{"compound": "wurtzite Al0.75Sc0.25N with 12.5% La on the cation sublattice", "system": "fully relaxed Al30Sc12La6N48 supercell, one special quasi-random structure", "method": "r²SCAN", "remark": "not checked against measurements", "a [Å]": 3.338, "lattice parameter c [Å]": 5.144}
{"compound": "cubic rocksalt (B1) Al0.67Sc0.33N doped with titanium on 6.25% of the cation sites, charge-balanced by vacancies on 2.08% of the cation sites", "system": "fully relaxed Al28Sc16Ti3N48 supercell, one special quasi-random structure", "method": "r²SCAN", "remark": "not checked against measurements", "a [Å]": 4.233}
{"compound": "Ca-substituted perovskite SrTiO3 (4 Ca on Sr sites per 8 formula units)", "system": "one quasi-random cell, (001) film clamped to the lattice of SrRuO3, space group Pm, pseudocubic axes a ≤ b", "method": "r²SCAN+rVV10", "remark": "not checked against measurements; for one orientation of the dopants", "lattice constant a [Å]": 3.910, "cell parameter along the b axis [Å]": 3.910, "c [Å]": 3.817, "volume per f.u. [Å^3]": 58.35}
{"compound": "orthorhombic IrCuAl2", "space_group": "Cmme, No. 67", "system": "setting with a shortest and b longest", "lab value": "a = 5.065 Å (X-ray powder diffraction, on the paper's own axes)", "method": "r²SCAN", "lattice constant a [Å]": 5.072, "unit-cell edge length b [Å]": 8.056, "c [Å]": 5.204}
{"compound": "(Mg, Sn)-codoped w-GaN with Mg on 4.17% and Sn on 4.17% of cation sites", "system": "fully relaxed Ga44Mg2Sn2N48 supercell, one special quasi-random structure", "method": "HSE", "remark": "not checked against measurements", "a [Å]": 3.204, "lattice parameter c [Å]": 5.201}
{"compound": "Ca/Zr co-doped rocksalt AlN with 16.7% Ca and 16.7% Zr on the cation sites", "system": "fully relaxed Al32Ca8Zr8N48 supercell, one special quasi-random structure", "method": "r²SCAN+rVV10", "remark": "not checked against measurements", "a [Å]": 4.351}
{"compound": "Mg+Si co-substituted AlN in the zinc blende structure (cation site fractions: Mg 8.33%, Si 8.33%)", "system": "fully relaxed Al40Mg4Si4N48 supercell, one special quasi-random structure", "method": "GGA-PBEsol", "remark": "not checked against measurements", "a [Å]": 4.383}
{"compound": "zinc blende AlN with compensating vacancies on 2.08% of the cation sites and compensating vacancies on 2.08% of the N sites", "system": "stress-free, Al47N47 cell", "method": "GGA-PBEsol", "a [Å]": 4.388}
{"compound": "Mg/Si co-doped rocksalt AlN with 12.5% Mg and 12.5% Si on the cation sites", "system": "fully relaxed Al36Mg6Si6N48 supercell, one special quasi-random structure", "method": "r²SCAN+rVV10", "remark": "not checked against measurements", "a [Å]": 4.044}
{"compound": "Pca2₁ ZrO2 with 18.8% Dy on cation sites, compensated by vacancies on 4.69% of O sites", "system": "fully relaxed Zr26Dy6O61 supercell, one special quasi-random structure", "method": "HSE", "remark": "not checked against measurements; the polar phase is strongly distorted; a more distorted form of the stress-free polar phase is lower", "a [Å]": 5.251, "unit-cell edge b [Å]": 5.131, "lattice parameter c [Å]": 5.166}
{"compound": "Y/F co-substituted rutile TiO2 (2 Ti-site Y and 2 O-site F per 8 f.u.)", "system": "energetically most favorable arrangement found, stress-free (P1), referred to the ideal rutile cell with a ≤ b", "method": "LDA", "remark": "not checked against measurements; the rutile cell is partly reconstructed", "lattice constant a [Å]": 4.773, "cell parameter along the b axis [Å]": 4.834, "c [Å]": 3.015, "volume per f.u. [Å^3]": 34.48, "largest departure of a unit-cell angle from 90° [degrees]": 7.3}
{"compound": "Pca2₁ ZrO2 with 9.38% Ca on cation sites, compensated by vacancies on 4.69% of O sites", "system": "fully relaxed Zr29Ca3O61 supercell, one special quasi-random structure", "method": "r²SCAN+rVV10", "remark": "not checked against measurements; the polar phase is strongly distorted", "a [Å]": 5.228, "unit-cell edge b [Å]": 5.110, "lattice parameter c [Å]": 5.129}
{"compound": "layered hexagonal ZnO (layers constrained to be planar) with 25% of the cations replaced by Mg atoms that fill adjacent basal planes one after another", "system": "variable-cell relaxation to zero stress, Zn36Mg12O48 supercell", "method": "r²SCAN", "remark": "not checked against measurements", "a [Å]": 3.446, "lattice parameter c [Å]": 4.362}
{"compound": "(Be, Si)-codoped w-GaN with Be on 8.33% and Si on 8.33% of cation sites", "system": "fully relaxed Ga40Be4Si4N48 supercell, one special quasi-random structure", "method": "r²SCAN+rVV10", "remark": "not checked against measurements", "a [Å]": 3.129, "lattice parameter c [Å]": 5.098}
{"compound": "a (110) superlattice of rutile TiO2 and SnO2", "system": "1 and 1 cation planes in turn, stress-free, space group Pm, the ideal rutile cell's axes a ≤ b", "method": "GGA-PBEsol", "remark": "not checked against measurements", "lattice constant a [Å]": 4.714, "cell parameter along the b axis [Å]": 4.714, "c [Å]": 3.080, "volume per f.u. [Å^3]": 34.22, "largest departure of a unit-cell angle from 90° [degrees]": 1.1}
{"compound": "tetragonal Hf2Pd2In", "space_group": "P4/mbm, No. 127", "method": "RPBE", "remark": "the lattice has imaginary phonons at 295 K in one or more functionals", "lattice constant a [Å]": 7.6183, "c [Å]": 3.4161}
{"compound": "anatase (TiO2)_8 containing 1 substitutional C at Ti positions", "system": "stress-free, space group P1, the ideal anatase cell's axes a ≤ b", "method": "r²SCAN+rVV10", "remark": "not checked against measurements", "lattice constant a [Å]": 3.761, "cell parameter along the b axis [Å]": 3.819, "c [Å]": 9.485, "volume per f.u. [Å^3]": 34.05, "largest departure of a unit-cell angle from 90° [degrees]": 1.4}
{"compound": "wurtzite AlN with 16.7% B on the cation sublattice", "system": "(0001) film, εxx = εyy = -3%, single SQS cell (Al40B8N48)", "method": "GGA-PBEsol", "remark": "not checked against measurements", "a [Å]": 2.934, "lattice parameter c [Å]": 4.938}
{"compound": "Nb2SnC MAX phase", "space_group": "P63/mmc", "lab value": "a = 3.241, c = 13.802 Å", "method": "RPBE", "lattice constant a [Å]": 3.2817, "c [Å]": 13.9889}
{"compound": "SrTiO3 perovskite", "system": "(001) epilayer, -0.5% equibiaxial strain, Cm symmetry, pseudocubic axes chosen so that a ≤ b", "method": "GGA-PBEsol", "remark": "not checked against measurements; its symmetry isn't settled", "lattice constant a [Å]": 3.873, "cell parameter along the b axis [Å]": 3.873, "c [Å]": 3.918, "volume per f.u. [Å^3]": 58.77, "average cation–anion–cation bond angle between linked octahedra [degrees]": 171.4}
{"compound": "h-BN-like GaN with 16.7% Y substitution on the cation sublattice, layers constrained to be planar", "system": "fully relaxed Ga40Y8N48 supercell, one special quasi-random structure", "method": "r²SCAN", "remark": "not checked against measurements", "a [Å]": 3.420, "lattice parameter c [Å]": 4.788}
{"compound": "cubic rocksalt (B1) GaN with 45.8% scandium substitution on the cation sublattice", "system": "fully relaxed Ga26Sc22N48 supercell, one special quasi-random structure", "method": "r²SCAN+rVV10", "a [Å]": 4.352}
{"compound": "wurtzite GaN with 16.7% Y on the cation sublattice", "system": "(0001) film, εxx = εyy = -2%, single SQS cell (Ga40Y8N48)", "method": "r²SCAN", "remark": "not checked against measurements", "a [Å]": 3.226, "lattice parameter c [Å]": 5.341}
{"compound": "SrSnO3 perovskite", "system": "Pnma structure fully optimized at 0 GPa, pseudocubic axes chosen so that a ≤ b ≤ c", "method": "GGA-PBEsol", "lattice constant a [Å]": 4.039, "cell parameter along the b axis [Å]": 4.047, "c [Å]": 4.047, "volume per f.u. [Å^3]": 66.15}
{"compound": "Pca2₁ HfO2 with 3.12% Ca on cation sites, compensated by vacancies on 1.56% of O sites", "system": "fully relaxed Hf31CaO63 supercell, one special quasi-random structure", "method": "r²SCAN+rVV10", "remark": "not checked against measurements", "a [Å]": 5.235, "unit-cell edge b [Å]": 5.021, "lattice parameter c [Å]": 5.063}
{"compound": "wurtzite AlN with 41.7% Sc on the cation sublattice", "system": "(0001) film, εxx = εyy = -2%, single SQS cell (Al28Sc20N48)", "method": "r²SCAN+rVV10", "remark": "not checked against measurements", "a [Å]": 3.242, "lattice parameter c [Å]": 5.123}
{"compound": "layered hexagonal (held flat) Al0.75Sc0.25N with La on 16.7% of the cation sites", "system": "clamped to the wurtzite phase's (0001) plane at -1% biaxial strain, one quasi-random Al28Sc12La8N48 cell", "method": "r²SCAN", "remark": "not checked against measurements", "a [Å]": 3.336, "lattice parameter c [Å]": 5.260}
{"compound": "(Li, Zr)-codoped w-GaN with Li on 2.08% and Zr on 4.17% of cation sites", "system": "fully relaxed Ga45Zr2LiN48 supercell, one special quasi-random structure", "method": "HSE", "remark": "not checked against measurements", "a [Å]": 3.205, "lattice parameter c [Å]": 5.187}
{"compound": "anatase TiO2/HfO2 (001) superlattice", "system": "alternating 2 and 2 cation layers, stress-free, space group P21/m, axes of the ideal anatase cell with a ≤ b", "method": "r²SCAN+rVV10", "remark": "not checked against measurements", "lattice constant a [Å]": 3.868, "cell parameter along the b axis [Å]": 3.911, "c [Å]": 10.004, "volume per f.u. [Å^3]": 37.81, "largest departure of a unit-cell angle from 90° [degrees]": 2.1}
{"compound": "cubic Li2AuGa", "space_group": "F-43m, No. 216", "lab value": "a = 6.188 Å", "method": "r²SCAN", "lattice constant a [Å]": 6.1713}
{"compound": "Pca2₁ HfO2 with 6.25% Sr on cation sites, compensated by vacancies on 3.12% of O sites", "system": "(001) film, εxx = εyy = +2%, single SQS cell (Hf30Sr2O62)", "method": "LDA", "remark": "not checked against measurements", "a [Å]": 5.311, "unit-cell edge b [Å]": 5.081, "lattice parameter c [Å]": 4.981}
{"compound": "Pca2₁ HfO2 with 6.25% Pr on cation sites, compensated by vacancies on 1.56% of O sites", "system": "fully relaxed Hf30Pr2O63 supercell, one special quasi-random structure", "method": "r²SCAN+rVV10", "remark": "not checked against measurements", "a [Å]": 5.260, "unit-cell edge b [Å]": 5.042, "lattice parameter c [Å]": 5.084}